DFT results

crystal, space group, system, measured, functional, remark, highest zone-center phonon frequency [cm⁻¹]
NbS, No. 187, +1% isotropic strain within the (10-10) plane, -, SevenNet-0 (machine-learned potential), without LO-TO splitting, 259
AuAg2RbS2, No. 12, +1.6% isotropic strain within the (010) plane, -, DFT-PBEsol, without LO-TO splitting, 353
Cd5PbTe6, No. 146, -, -, DFT-HSE06, without LO-TO splitting, 147
Ca4GeAs, No. 123, -, -, DFT-PBEsol, without LO-TO splitting, 209
A15 IrNb3, -, -, -, MACE-MPA-0 (machine-learned potential), without LO-TO splitting, 242
CdSe, Fm-3m, "+2% biaxial strain in the (001) plane, other dimensions held", "unstrained CdSe (wurtzite, P63mc): zone-centre TO phonon 172 cm⁻¹ (single crystal, E1)", DFT-PBEsol, without LO-TO splitting, 103
Pb2Tl2S3, No. 12, +2% isotropic strain within the (001) plane, -, rVV10, without LO-TO splitting, 231
In2S3, No. 167, "-3% (11-20) biaxial strain, out-of-plane dimension fixed", "unstrained In2S3 (beta, I41/amd): highest zone-centre phonon 368 cm⁻¹ (300 K, Raman)", DFT-PBEsol, without LO-TO splitting, 373
BiNO2F6, No. 65, P = 6 GPa, -, r2SCAN+D3(BJ), without LO-TO splitting, 2459
Cu3VY2, No. 166, -, -, DFT-PBEsol, without LO-TO splitting, 226
BiSnPd4, No. 216, -, -, WC, without LO-TO splitting, 283
Cr3Si-type PtTa3, -, -, -, DFT-r2SCAN, without LO-TO splitting, 248